First-principles data

DFT-PBEsol run on Ag2 Ba1 Hf1 Sb4 [P4mm, tetragonal] finished: calculated band gap = 0.0 eV
revPBE+D3(BJ) run on In6AlP7 [R3m], on the lattice of Ga6AlP7 finished: calculated band gap = 0.8 eV
PBEsol0 run on Cu1 La1 O1 Se1 [P4/nmm, tetragonal], ε_biax = -1.5% in the (110) plane finished: calculated band gap = 3.3 eV; vs observed: unstrained Cu1 La1 O1 Se1 (P4/nmm): band gap = 2.82 eV
DFT (LDA) run on LiLaSn2O6 [Pmm2] finished: calculated band gap = 1.7 eV
DFT-PBEsol run on Mo1 Rh3 Zr2 [R-3m, rhombohedral], ε_biax = -3% in the (0001) plane finished: calculated band gap = 0.0 eV
GFN1-xTB (tight binding) run on C5 Ge2 Si3 [P3m1, trigonal], ε_biax = +3% in the (0001) plane finished: calculated band gap = 2.6 eV
PBEsol+SOC run on ThRu2Ge2 [I4/mmm] finished: calculated band gap = 0.0 eV
DFT-r2SCAN run on Ti3Sn [Pm-3m] finished: calculated band gap = 0.0 eV
DFT (LDA) run on F4 Sr1 Zn1 [Cmc2_1, orthorhombic] finished: calculated band gap = 4.2 eV
WC run on Cd1 Pb1 Ti2 [Pmmm, orthorhombic], ε_biax = -0.75% in the (001) plane finished: calculated band gap = 0.0 eV
DFT-r2SCAN run on C2 Mo3 N2 Zr1 [P-3m1, trigonal], (11-20)-plane biaxial strain: +3%, cell clamped out of plane finished: calculated band gap = 0.0 eV
GLLB-SC run on F1 Hg2 I1 [I4mm, tetragonal] finished: calculated band gap = 2.9 eV
PBE0@PBE run on Al2 Ga1 P3 [I-4m2, tetragonal], ε_biax = -2% in the (100) plane finished: calculated band gap = 2.6 eV
TPSS run on cubic double perovskite Ba2CaOsO6, external pressure of 12 GPa finished: calculated band gap = 0.0 eV
GLLB-SC run on Mg2 O4 Si1 [I4/mmm, tetragonal], external pressure of 2.5 GPa finished: calculated band gap = 7.1 eV; vs observed: Mg2 O4 Si1 (forsterite, Pnma) at ambient pressure: band gap = 8.7 eV (300 K, normal-incidence specular reflectance)
HSE06@PBE run on Al2 B1 N3 [I-4m2, tetragonal] finished: calculated band gap = 4.3 eV
GW (G0W0 from LDA) run on rutile TiO2 finished: calculated band gap = 3.2 eV; vs observed: band gap = 3.0 eV (rutile, bulk)
DFT (LDA) run on Al1 Ga1 N1 P1 [P3m1, trigonal], (0001)-plane biaxial strain: -3%, cell clamped out of plane finished: calculated band gap = 0.0 eV
DFT-PBE run on KLaHf2O6 [P4/mmm] finished: calculated band gap = 3.4 eV
DFT-PBEsol run on WFe2 [P63/mmc], on the lattice of TiFe2 (remark: doubtful) finished: calculated band gap = 0.0 eV
AM05 run on Al6 Ga1 N7 [R3m, rhombohedral], ε_biax = +3% in the (0001) plane finished: calculated band gap = 2.9 eV
DFT-HSE06 run on Al2 Bi1 La1 O6 [R32, rhombohedral], strained +1.12% in shear between [1-100] and [0001] (remark: doubtful: the cells may differ in a second way, such as a distortion that only some of them made, so their differences needn't come from the stated change) finished: calculated band gap = 4.1 eV
DFT (LDA) run on As6 B5 Sc1 [Amm2, orthorhombic] finished: calculated band gap = 0.0 eV
AM05 run on Nb1 S4 W1, 2D form, strained +1.2% along both in-plane axes finished: calculated band gap = 0.0 eV
HSE06@PBE run on ilmenite-type CdSnO3 finished: calculated band gap = 2.7 eV; vs observed: band gap = 3.07 eV (ilmenite)
DFT-PBEsol run on ScInN2 [P4/mmm], +2.4% uniaxial strain along [110] finished: calculated band gap = 0.4 eV
optB88-vdW run on Al2 Ni1 Zn1 Zr2 [C2/m, monoclinic], ε_biax = -1% in the (001) plane finished: calculated band gap = 0.0 eV
PBE+D3(BJ) run on Ge1 Te4 Zr1 [Cmc2_1, orthorhombic] (remark: doubtful: the gap is so narrow that the bands may be crossed or inverted) finished: calculated band gap = 0.1 eV; vs observed: band gap = 0.5 eV (photoresponse onset)
HSE03 run on Ba2 O6 Ru1 Ta1 [P4/mmm, tetragonal] finished: calculated band gap = 0.0 eV
LAK run on Cu3 S4 Sb1 [I-43m, cubic] finished: calculated band gap = 0.7 eV; vs observed: Cu3 S4 Sb1 (famatinite, I-42m): band gap = 0.74 eV (298 K)
PBE0@PBE run on Ca1 F2 I2 Zn1 [R-3m, rhombohedral] finished: calculated band gap = 5.2 eV
LDA (VWN) run on Au1 Cd4 [Ccce, orthorhombic] finished: calculated band gap = 0.0 eV